Computed values

compound  symmetry  case  functional  result  expt.
CO2  P6222  -  LDA  calculated band gap 6.18 eV  -
InBAsSb  Pmm2  -  r2SCAN  density of states within about 0.2 eV of the Fermi level 0.457 states/eV per atom; mean Fermi velocity 6.953 10⁵ m/s  -
ordered Ge0.5Si0.5O2  I-4  +0.75% equibiaxial strain in (110)  PBE  calculated smallest direct gap 4.508 eV  -
Ni4B3  C2/c  +2% biaxial strain parallel to (001), zero out-of-plane strain  LDA  mean distance to the nearest neighbour 1.974 Å; shortest distance from Ni to its first shell of neighbours 2.031 Å; longest distance from Ni to its first shell of neighbours 2.209 Å  -
TiCr2O6  P42/mnm  -  PBE+U  volume 10.2 Å³/atom  -
SrZrRu6Si4  P6/mmm  under 2 GPa  PBEsol  lattice constant a 5.462 Å; lattice constant c 7.222 Å; density 7.989 g/cm³; mean distance to the nearest neighbour 2.508 Å; shortest distance from Ru to its first shell of neighbours 2.367 Å; longest distance from Ru to its first shell of neighbours 2.731 Å  -
α-quartz SiO2  P3_221  -  rigid-ion Morse (force field)  volume 12.7 Å³/atom  volume 12.58 Å³/atom (diffraction)
LaPtSb  F-43m  -  PBEsol  formation energy -1.15 eV/atom  -